First-principles data

At the DFT (PBEsol) level, CoPS (space group Pmn2_1) (-2% strain applied along the [100] axis) (remark: without LO-TO splitting) shows a highest Γ-point phonon frequency of 466 1/cm. At the DFT (PBEsol) level, NbWRu6Si4 (space group I4/mmm) (-0.5% uniaxial strain along [001]) (remark: without LO-TO splitting) shows a highest Γ-point phonon frequency of 421 1/cm. At the rVV10 level, cinnabar-type HgSe (+3% (11-20) biaxial strain) (remark: without LO-TO splitting) shows a highest Γ-point phonon frequency of 200 1/cm. Experiment gives unstrained HgSe (F-43m) a highest zone-centre phonon of 133 cm⁻¹ (90 K, Raman scattering). At the rVV10 level, TaPt2S3Se3 (space group P3m1) (-1.6% uniaxial strain along [1-100]) (remark: without LO-TO splitting) shows a highest Γ-point phonon frequency of 315 1/cm. At the DFT (PBEsol) level, CsAcSe2 (space group P63/mmc) (remark: without LO-TO splitting) shows a highest Γ-point phonon frequency of 164 1/cm. At the PET-OMat-S (machine-learned potential) level, HfSr2O4 (space group Pbam) (+3% (001) biaxial strain) (remark: without LO-TO splitting) shows a highest Γ-point phonon frequency of 584 1/cm. At the PET-OMAD-S (machine-learned potential) level, Ti2TaHfN4 (space group I4/mmm) (remark: without LO-TO splitting) shows a highest Γ-point phonon frequency of 639 1/cm. At the optB86b-vdW level, Fr2PdH6 (space group Fm-3m) (remark: without LO-TO splitting) shows a highest Γ-point phonon frequency of 1883 1/cm. According to GFN1-xTB (tight binding), In6PAs4Sb (space group P3m1) (remark: without LO-TO splitting) has a highest Γ-point phonon frequency of 325 1/cm. According to DFT (r2SCAN), Al2Os2LaB (space group P4/mmm) (remark: without LO-TO splitting) has a highest Γ-point phonon frequency of 615 1/cm. At the r2SCAN+D3(BJ) level, V3TaS4Se4 (space group P3m1) (remark: doubtful; without LO-TO splitting) shows a highest Γ-point phonon frequency of 412 1/cm. According to DFT (r2SCAN), CdBe3S2Se2 (space group R3m) (remark: without LO-TO splitting) has a highest Γ-point phonon frequency of 618 1/cm.